Computed values

We ran DFT (LDA) on trigonal CdSn2SSe2 (P3m1) (in the PbSn2SSe2 lattice) (remark: doubtful: the gap is so narrow that the bands may be crossed or inverted) and found that its calculated energy band gap is 0.09 eV. We ran DFT-PBEsol on SrAl2SnO6 (R32) and found that its calculated energy band gap is 0.76 eV. When GaAlPAs (R3m) is calculated with MS2, the calculated energy band gap is 1.70 eV. When 2H-WSe2 (biaxially strained by +1% in the (0001) plane) is calculated with optB88-vdW, the calculated energy band gap is 1.00 eV. In experiments on unstrained WSe2 (P63/mmc), the band gap is 1.2 eV (indirect). When monoclinic ordered In0.5Ga0.5P0.5Sb0.25As0.25 (Cm) is calculated with PBE0, the calculated energy band gap is 1.26 eV. When Sn5ZnO6 (P4mm) is calculated with PBE0@PBE, the calculated energy band gap is 1.58 eV. We ran PBE0@PBE on BaH2 (P42/mnm) and found that its calculated energy band gap is 3.60 eV. When TiSi4C5 (R3m) (-1% biaxial strain in the (0001) plane) is calculated with GFN1-xTB (tight binding), the calculated energy band gap is 0.39 eV. When a nanosheet of SnBiSbTe4 (in-plane εxx = εyy = +1%) is calculated with HSE06@PBE, the calculated energy band gap is 0.84 eV. When orthorhombic Ga5AlP3As3 (Pmm2) (ε_[001] = -2%, uniaxial) is calculated with HSE06@PBE, the calculated energy band gap is 1.77 eV. We ran DFT-PBE on orthorhombic ordered In0.5Ga0.5P0.25Sb0.75 (Amm2) (biaxially strained by +0.8% in the (001) plane) and found that its calculated energy band gap is 0.00 eV. When tetragonal LaNi2Ge2 (I4/mmm) (uniaxially strained by +1% along [001], zero transverse strain) is calculated with DFT-PBE, the calculated energy band gap is 0.00 eV. Experimentally, unstrained LaNi2Ge2 (I4/mmm) has a band gap of 0 eV (a metal, no gap). When tetragonal Tl2SiBrI5 (I4mm) is calculated with DFT-PBEsol, the calculated energy band gap is 0.00 eV. When a nanosheet of GeBi2Te4 (in-plane εxx = εyy = +1.5%) is calculated with DFT-PBEsol (remark: doubtful: the gap is so narrow that the bands may be crossed or inverted), the calculated energy band gap is 0.14 eV. When pyrite-type RhSe2 is calculated with PBE+D3(BJ), the calculated energy band gap is 0.00 eV. Experimentally, RhSe2 (phase not stated) has an optical gap of 0.6 eV (298 K). When trigonal ordered Si0.5Ge0.5 (P3m1) (strained +0.75% in shear between [1-100] and [0001]) is calculated with DFT (LDA) (remark: doubtful: the k-points may have missed a band edge, or a crossing of bands), the calculated energy band gap is 0.25 eV. When Si0.5Ge0.5 (alloy, amorphous) is measured, the optical gap is 1.43 eV (film, hydrogenated a-Si,Ge:H, about 50 at.% Ge, magnetron sputtered, Tauc plot).